Simulation summary

- InPNi2O6 (space group #146): HSEsol computed band gap 3.38 eV
- AlInN2 (space group #166): HSE06@PBE computed band gap 3.02 eV [expt.: Al0.5In0.5N (alloy, wurtzite, P63mc): optical gap = 2.56 eV (film, sputtered on sapphire, degenerate n-type 10^20-10^21 cm-3, Burstein-Moss shifted)]
- KTaO3 (space group Pm-3m), +1% biaxial strain in the (001) plane: PBE0 computed band gap 4.10 eV [expt.: unstrained KTaO3 (perovskite, Pm-3m): band gap = 3.5 eV (approximate)]
- FeMn (space group #123), -1.5% (100) biaxial strain: DFT (LDA) (remark: doubtful) computed band gap 0.00 eV
- LiSbTe2 (space group #164), uniaxial strain ε = -3% along [0001]: GW (G₀W₀@LDA) computed band gap 0.82 eV
- GeBi2Te4, nanosheet: DFT-HSE06 computed band gap 1.36 eV
- 2H-SnS2 (space group #164), uniaxial strain ε = +0.5% along [1-100]: GW (G₀W₀@PBE) computed band gap 2.03 eV [expt.: SnS2 (P-3m1): band gap = 2.28 eV (single crystal, p-type, halogen-free vapor transport, 5% excess sulfur)]
- B2 AlNi: SCAN computed band gap 0.00 eV [expt.: band gap = 0 eV (CsCl structure, metallic, no gap)]
- NaO4I (space group #88), uniaxial strain ε = +2.4% along [110]: AM05 computed band gap 1.93 eV
- Cd4Sc (space group #87), -3% uniaxial deformation along [001], cell otherwise fixed: DFT-PBE computed band gap 0.00 eV
- V2GdGe2 (space group #139): DFT-PBE computed band gap 0.00 eV
- LiNaAs2Se4 (space group #8), +2% uniaxial deformation along [010], cell otherwise fixed: DFT (LDA) computed band gap 0.50 eV
- Mn2SeTe (space group #156): DFT (LDA) (remark: not the ground state) computed band gap 0.00 eV [expt.: Mn2SeTe (alloy, P63mc): band gap = 2.7 eV (film, UV-visible optical transmission)]
- TiZrO4 (space group #166): GW (G₀W₀@PBE) computed band gap 2.89 eV [expt.: TiZrO4 (alloy, Pbcn): band gap = 3.65 eV (diffuse reflectance at room temperature)]
- B4N3P (space group #44): HSE06@PBE computed band gap 1.39 eV
- Co5PtFeMn (space group #47): DFT-PBEsol computed band gap 0.00 eV
- NaMo6Se8 (space group R-3), at 8 GPa: DFT-PBEsol computed band gap 0.00 eV
- InPS4 (space group #82), +2% (001) biaxial strain: GW (G₀W₀@PBE) computed band gap 3.61 eV [expt.: unstrained InPS4 (I-4): band gap = 3.44 eV]
- AuK5O2I2 (space group #55), at 2 GPa: DFT-PBEsol computed band gap 2.33 eV
- AlGaIn2N4 (space group #8), +0.8% (001) biaxial strain: vdW-DF-cx computed band gap 0.89 eV
- BiSe (space group P63/mmc): DFT-HSE06 computed band gap 0.00 eV
- Zn2MgN2 (space group #164): DFT-PBE computed band gap 0.17 eV
- AgNaCl2 (space group #156): PBEsol0 computed band gap 4.22 eV
- VScPSb (space group #186), at 5 GPa: PW91 computed band gap 0.00 eV